Computed values

NiCrTiS4 (Imma, no. 74)
functional: r2SCAN meta-GGA
bulk modulus: 88 GPa

Ta2NbRe (Fm-3m, no. 225)
functional: r2SCAN meta-GGA
bulk modulus: 243 GPa

Cu2Mg(PO4)2 (P1)
functional: r2SCAN+U
bulk modulus: 94 GPa

Ba3In(BO3)3 (R-3, no. 148)
functional: r2SCAN meta-GGA
bulk modulus: 87 GPa

CaFe4Al8 (I4/mmm, no. 139)
functional: r2SCAN meta-GGA
bulk modulus: 101 GPa

antifluorite dilithium sulfide
functional: r2SCAN meta-GGA
bulk modulus: 42 GPa
expt.: bulk modulus 41 GPa

MgGa (I41/a)
functional: DFT (PBEsol)
bulk modulus: 54 GPa

ZrFe3Co3Ga6 (P-1, no. 2)
functional: r2SCAN meta-GGA
bulk modulus: 139 GPa

Ni3VTe4 (P-3m1, no. 164)
functional: r2SCAN meta-GGA
bulk modulus: 62 GPa

Sc4AsS3 (I4/mmm, no. 139)
functional: r2SCAN meta-GGA
bulk modulus: 101 GPa

Ag2Zn(CO3)2 (R-3, no. 148)
functional: r2SCAN+rVV10
bulk modulus: 107 GPa

Nb4VO12 (P1)
functional: r2SCAN+U
bulk modulus: 90 GPa